Computed values

Formula, Space group, Case, Functional, Remark, Result, lab value
TaBiS4, Cm, "two-dimensional crystal, number of layers: 1", DFT (r2SCAN), -, density of states within about 0.2 eV of the Fermi energy 0.199 states/eV per atom, -
Fe2CsAs2, I4/mmm, -, DFT (r2SCAN), -, density of states within about 0.2 eV of the Fermi energy 0.593 states/eV per atom; degree of spin polarisation around EF -33.44 %; maximum local spin moment 1.402 μ_B, -
Al2PbGeI2, P3m1, "sheet, 2 layers", PBE+D3(BJ), -, density of states within about 0.2 eV of the Fermi energy 0.340 states/eV per atom, -
FeLaSi (100) surface, P4/nmm, 4.0 Å thick film, r2SCAN+rVV10, -, density of states within about 0.2 eV of the Fermi energy 0.463 states/eV per atom; degree of spin polarisation around EF -64.01 %; maximum local spin moment 1.657 μ_B, -
Ni2GeSi (010) surface, P2_1/m, 3.4 Å thick film, DFT (PBE), -, density of states within about 0.2 eV of the Fermi energy 0.634 states/eV per atom, -
Ir3Hf, -, "(111) thin film, around 9 angstroms thick, outermost hafnium swapped out for tantalum", DFT (LDA), -, density of states within about 0.2 eV of the Fermi energy 1.027 states/eV per atom, -
MoP, P-6m2, -, DFT (PBEsol), -, density of states within about 0.2 eV of the Fermi energy 0.392 states/eV per atom; Fermi velocity averaged over the Fermi surface 6.198 10⁵ m/s, -
PtPdGeSi, P21/m, "(010) surface, 7.2 Å film", DFT (PBEsol), -, density of states within about 0.2 eV of the Fermi energy 0.441 states/eV per atom, -
fcc Cu (110) surface, -, 5.0 Å thick film, WC, doubtful, density of states within about 0.2 eV of the Fermi energy 0.380 states/eV per atom, -
NbSe2, P6_3/mmc, "two-dimensional crystal, 3 layers thick", rSCAN, -, density of states within about 0.2 eV of the Fermi energy 0.608 states/eV per atom, -
SnCuO2, P4mm, "two-dimensional crystal, 3 layers thick", PBE+D3, "doubtful: the k-mesh, or the interpolation on it, may be too coarse", density of states within about 0.2 eV of the Fermi energy 0.323 states/eV per atom, -
NiSb2 (010) surface, Pnnm, 12.7 Å thick film, DFT (PBE), -, density of states within about 0.2 eV of the Fermi energy 0.550 states/eV per atom, -
L12 Fe3Ge, -, -, DFT (r2SCAN), -, density of states within about 0.2 eV of the Fermi energy 0.406 states/eV per atom; Fermi velocity averaged over the Fermi surface 5.178 10⁵ m/s; degree of spin polarisation around EF 9.29 %; maximum local spin moment 2.708 μ_B, "ordered moment = 2.2 μB (for Fe, magnetization and Mossbauer spectroscopy)"
SnPb (11-20) surface, R-3m, 8.5 Å thick film, DFT (PBEsol), -, density of states within about 0.2 eV of the Fermi energy 0.384 states/eV per atom, -
InNi2Sb (100) surface, Pmn2_1, 7.6 Å thick film, DFT (PBEsol), -, density of states within about 0.2 eV of the Fermi energy 0.542 states/eV per atom, -
Al4Ti, -, "(100) thin film, t_film ≈ 11 Å, surface ∥ parent {210}_cubic, outermost Al → Ag", AM05, -, density of states within about 0.2 eV of the Fermi energy 0.591 states/eV per atom, -
WZrN2 (11-20) surface, P-6m2, 7.3 Å thick film, DFT (r2SCAN), -, density of states within about 0.2 eV of the Fermi energy 0.267 states/eV per atom, -
Sr2AuC, Cmcm, "(001) surface, 12.5 Å film", DFT (PBE), -, density of states within about 0.2 eV of the Fermi energy 0.880 states/eV per atom, -
NbTiO4 (010) surface, Cmmm, 3.4 Å thick film, DFT (PBEsol), -, density of states within about 0.2 eV of the Fermi energy 0.555 states/eV per atom, -
IrMn, P4/mmm, -, DFT (LDA), -, density of states within about 0.2 eV of the Fermi energy 1.105 states/eV per atom; Fermi velocity averaged over the Fermi surface 4.553 10⁵ m/s; degree of spin polarisation around EF 0.60 %, -
MnBiInTe4, R3m, "sheet, 1 layer", PBE+D3(BJ), -, density of states within about 0.2 eV of the Fermi energy 0.279 states/eV per atom; degree of spin polarisation around EF 28.38 %; maximum local spin moment 4.117 μ_B, -
AlRu2Ta (110) surface, P4/mmm, 6.5 Å thick film, DFT (r2SCAN), -, density of states within about 0.2 eV of the Fermi energy 0.664 states/eV per atom, -
WP2, C2/m, "(100) surface, 14.8 Å film", PW91, -, density of states within about 0.2 eV of the Fermi energy 0.400 states/eV per atom, -
AgAu, P-6m2, -, DFT (PBE), -, density of states within about 0.2 eV of the Fermi energy 0.292 states/eV per atom; Fermi velocity averaged over the Fermi surface 12.81 10⁵ m/s, -
2H-TaS2, P6_3/mmc, "two-dimensional crystal, 4 layers thick", PBE+D3(BJ), -, density of states within about 0.2 eV of the Fermi energy 0.749 states/eV per atom, -
MnFe2Ni3, Pmmm, "(110) surface, 8.1 Å film", DFT (r2SCAN), -, density of states within about 0.2 eV of the Fermi energy 0.689 states/eV per atom; degree of spin polarisation around EF -51.35 %; maximum local spin moment 3.836 μ_B, -
CoFe2, -, "(010) thin film, ≈8-Å-thick layer, film plane {110} in the underlying cubic frame", DFT (PBE), -, density of states within about 0.2 eV of the Fermi energy 0.910 states/eV per atom; degree of spin polarisation around EF -52.25 %; maximum local spin moment 2.693 μ_B, -
HfTiSe2Te2, Pm, "sheet, 2 layers", DFT (LDA), -, density of states within about 0.2 eV of the Fermi energy 0.335 states/eV per atom, -
Ti4SiPd (11-20) surface, P-6m2, 9.0 Å thick film, DFT (PBEsol), -, density of states within about 0.2 eV of the Fermi energy 1.531 states/eV per atom, -
anti-NiAs-type NbN, -, -, r2SCAN+rVV10, -, density of states within about 0.2 eV of the Fermi energy 0.176 states/eV per atom; Fermi velocity averaged over the Fermi surface 4.569 10⁵ m/s, -
HfReSi, P-62m, "(10-10) surface, 6.0 Å film", DFT (PBEsol), -, density of states within about 0.2 eV of the Fermi energy 0.622 states/eV per atom, -
RuPt, P-6m2, "(11-20) surface, 6.9 Å film", DFT (r2SCAN), -, density of states within about 0.2 eV of the Fermi energy 1.438 states/eV per atom, -